Crystal; Space group; Case; Method; Remark; Result; experimental value
gas-phase oxidative-addition pathway from Co(CO)2(NO) + CH3CH2I to Co(C2H5)I(CO)2(NO); -; -; ωB97M-V//ωB97X-D3(BJ); "this method missed its lab check on transition metals' reaction enthalpies; spin-contaminated; the path may end in a higher isomer of the product"; "reaction enthalpy ΔHr (298 K) -46.3 kJ mol⁻¹; Gibbs free energy of reaction at 100 °C and 1 bar 20.2 kJ mol⁻¹; Gibbs free energy of reaction at 200 °C and 1 bar 38.9 kJ mol⁻¹; Gibbs free energy of reaction at 300 °C and 1 bar 57.4 kJ mol⁻¹; Gibbs free energy of reaction at 400 °C and 1 bar 75.9 kJ mol⁻¹"; -
V_N defect in the TiN(111)–m-HfO2(001)–TiN(111) sandwich; -; 1.1 Å inside the electrode from interface 1, at a site bonded to 6 Ti, 6.3×10¹³ per cm²; DFT (PBEsol); "one site in one model; not checked against measurements"; formation energy at the metal gate Fermi level, chemical potential from N2 molecules 3.58 eV; -
antipolar orthorhombic (Pbca) HfO2 with B on 6.25% of the cation sites and compensating vacancies on 1.56% of the O sites; -; stress-free, one quasi-random Hf30B2O63 cell; DFT-LDA; not checked against measurements; ΔE vs. Pca2_1 -1.5 meV per formula unit; -
the reaction MoH2Cp2* → MoH2(cyclo[CCHCHCHCH])(Cp)* + H* on Si-terminated Mo3Si(110); -; -; optB88-vdW//rev-vdW-DF2; this method puts whole depositions too far uphill; surface reaction energy ΔE, each adsorbate in its own cell -1.03 eV; -
the gas-phase protolysis Al(CH3)2Cl + CH3OH → Al(CH3O)(CH3)Cl + CH4; -; -; ωB97M-V//ωB97X-D3(BJ); -; "Eckart tunneling coefficient of the highest-lying transition state at 100 °C 1; Eckart tunneling coefficient of the highest-lying transition state at 200 °C 1; Eckart tunneling coefficient of the highest-lying transition state at 300 °C 1; Eckart tunneling coefficient of the highest-lying transition state at 400 °C 1"; -
antipolar orthorhombic (Pbca) ZrO2 doped with 12.5 cat.% Sn; -; stress-free, one quasi-random Zr28Sn4O64 cell; r2SCAN+rVV10; -; average volume per cation 33.52 Å³; -
single gas-phase pair of neutral I and Ir atoms; -; lowest electronic state found, classical scattering by the repulsive part of the potential, by centre-of-mass energy; scalar-relativistic r2SCAN; not checked against measurements; "MTCS at 100 eV 5.71 Å²; MTCS at 300 eV 3.81 Å²; MTCS at 1000 eV 2.21 Å²; MTCS at 3000 eV 1.24 Å²"; -
loss of one O atom from adsorbed O3 to the Rh(211) surface, leaving O2* and O*; -; -; optB88-vdW//rev-vdW-DF2; "the same calculation in rev-vdW-DF2 missed its lab check; it probably has a faster way to split; no saddle, as the path falls straight to the products"; "energy barrier of the proposed pathway from the adsorbed reactant 0.03 eV; apparent barrier along the proposed path, referenced to the gas-phase reactant -3.09 eV"; -
the reaction CH3CH(CH3)NCH* → CH3C(CH3)NCH* + H* on Ni/Si-terminated NiSi(111); -; -; rev-vdW-DF2; -; "r(C···H) of the scissile bond in the transition structure 1.67 Å; ν_imag of the transition state (magnitude, slab frozen) 709 cm^-1; total net Bader charge of the adsorbed species in the TS geometry -1.97 e; zero-point energy correction to the forward activation energy -0.16 eV"; -
tetragonal (P42/nmc) ZrO2 with Mg on 3.12% of the cation sites and Ta on 6.25% of the cation sites; -; stress-free, one quasi-random Zr29Ta2MgO64 cell; r2SCAN+rVV10; "this method missed its lab check; functionals disagree widely"; "orientationally averaged static dielectric constant, clamped cell 62.3; smallest principal value of εr^S (static) 19.0; intermediate principal value of the clamped static dielectric tensor 73.3; greatest principal value of the static relative permittivity tensor at zero strain change 94.7"; -
gas-phase ion-pair dissociation e⁻ + MoF5Cl → MoF4Cl⁺ + F⁻ + e⁻; -; -; CCSD(T)//ωB97X-D3(BJ); "not checked against measurements; some of this molecule's thresholds have a large triples correction"; Eth (thermochemical, 0 K) 9.83 eV; -
ZnCl4²⁻ ion in water solution; -; tetrahedral, singlet; B3LYP-D4/C-PCM with no outer waters; -; r(Zn–Cl) 2.328 Å; -
gaseous Mo(NtBu)Cl; -; name: (tert-butylimido)chloromolybdenum; binary-encounter-Bethe (BEB) theory on Hartree-Fock orbitals with an ωB97M-V threshold; "not checked against measurements; Hartree-Fock's electronic state may differ from DFT's"; "total electron-impact ionization cross section at 50 eV 18.6 Å²; total electron-impact ionization cross section at 70 eV 19.7 Å²; total electron-impact ionization cross section at 100 eV 19.2 Å²; total electron-impact ionization cross section at 200 eV 15.3 Å²; total electron-impact ionization cross section at 500 eV 9.01 Å²; total electron-impact ionization cross section at 1000 eV 5.47 Å²"; -
gaseous AlH2Br; -; name: bromodihydridoaluminium; ωB97X-D3(BJ); -; "centre-to-ligand Al–H distance 1.572 Å; Al–Br interatomic distance 2.250 Å; Br–Al–H valence angle 118 degrees; H-Al-H bond angle 125 degrees"; -
bare TiN(100); -; "reaction [C6H5S]* + Ru(tmm)(CO)3 → [C6H5S]Ru(tmm)(CO)2* + CO (Ru(tmm)(CO)3 = tricarbonyl(trimethylenemethane)ruthenium) at a full inhibitor layer of benzenethiol (bound by PhSH → C6H5S* + ½ H2; 2.8 per nm²), 1.78 nm² cell"; r2SCAN+rVV10; not checked against measurements; reaction energy before product desorption, relative to the separated reactants 0.10 eV; -
Cl on O's site in amorphous In-Ga-Zn oxide (In:Ga:Zn = 2:1:2); -; at an O site originally bonded to Zn at 1.98 Å, In at 2.08 Å, In at 2.09 Å, Fermi level at the conduction band minimum, against ½Cl2 and ½O2; DD-PBE0; "a learned potential made the glass; not checked against measurements; one site in one model; the ion has left its site, so it's more like an interstitial near a neutral vacancy"; defect formation energy, q = -1 1.78 eV; -
the reaction Mo(PhEt)* → Mo* + PhEt* on Mo(110) precovered with 8.0 O per nm²; -; 1.12 nm² cell, PhEt: ethylbenzene; optB88-vdW//rev-vdW-DF2; "this method puts whole depositions too far uphill; the layer rearranges into a higher form than its reference, and a lower one may exist"; surface reaction energy ΔE, each adsorbate in its own cell 0.49 eV; -
nitrogen-containing SiO2 on the (001) surface of silicon; -; "Si atom (bonded to 1 O at 1.63 Å, 1 F at 1.64 Å and 2 Si at 2.33 to 2.34 Å; bonded to the added F; 1.3 Å into the Si from the interface) at a regular Si-Si bond with added 2 F (charge 0; 1.3 Å into the Si from the interface) in a stack"; HSE06 ΔSCF; "atoms' shifts narrowly missed their lab check; one small model of the interface; the frozen core made Si's shifts 12% too large in test molecules"; Si 2p chemical shift relative to the same atom in the absence of the defect 1.04 eV; -
Al(N(CH3)2)2(EtCp) adsorbed on Al-terminated RuAl(100); -; -; rev-vdW-DF2; -; "d(Al–N) in the adsorbate 1.95 Å; d(C–N) in the adsorbate 1.48 Å"; -
beta-ZrSi; Cmcm; axes c < a < b; DFT (PBEsol); -; "lattice parameter along the a axis 3.732 Å; length of lattice vector b 9.880 Å; lattice constant c 3.742 Å"; a = 3.764, b = 9.917, c = 3.748 Å (diffraction, on the paper's own axes)
otherwise H-covered Si(001)-2×1; -; gain peak (mostly the antisymmetric Si-H stretch of SiH3 bonded to Ge) in the infrared difference spectrum (after less before, reacting groups only, field normal to the surface, 20 cm-1 line width) of the step SiH3Cl(g) → SiH3* + Cl* (at the two atoms of one dimer (bare Ge and bare Ge)), 2.4 nm² cell; r2SCAN+rVV10; the product may have lower forms; band position (harmonic approximation) 2230 cm^-1; -
the gas-phase dissociation BBr3(PMe3)⁺ → BBr3 + PMe3⁺; -; -; ωB97M-V//ωB97X-D3(BJ); not checked against measurements; dissociation energy at 0 K 0.47 eV; -
SiC (silicon carbide); P63mc; (0001) cleavage through a layer of interstitial H, 4H polytype, 24.4 H per nm² or 2 per primitive cell of the plane, neutral cell, cut between atomic planes 1.89 Å apart, with Si outermost on one side and C on the other, with H on the relaxed surface after cleaving, on the side cut with C outermost; r2SCAN meta-GGA; -; "q_Bader(H) 0.01 e; shortest hydrogen-carbon distance 1.101 Å; vertical position of H with respect to the outermost host atom (positive outward) 1.10 Å"; -
monoclinic HfO2; P21/c; interstitial Mo, net spin 2 μB at charge +2 and 1 μB at charge +1, in a metastable form at charge +1; DD-r2SCAN; -; "E(+2/+1) - E_VBM 4.13 eV; E_CBM - E(+2/+1) 2.45 eV"; -